Calculated properties

fcc Ag was studied in PBE, where its mean Fermi velocity equals 13.88 10⁵ m/s, its shear modulus (Hill average) equals 27.63 GPa, its Young's modulus (Hill average) equals 75.35 GPa, its elastic constant C11 equals 111.9 GPa, its elastic constant C12 equals 82.15 GPa and its elastic constant C44 equals 41.79 GPa. In the lab, it shows a shear modulus of 29.5 GPa, a Young's modulus of 76 GPa (fcc), a C11 of 124 GPa (fcc, 298 K), a C12 of 93.4 GPa (single crystal, 293 K) and a C44 of 46.1 GPa (single crystal).
Within PBE+D3(BJ), As (Pm-3m) is found to have a mean Fermi velocity of 16.75 10⁵ m/s.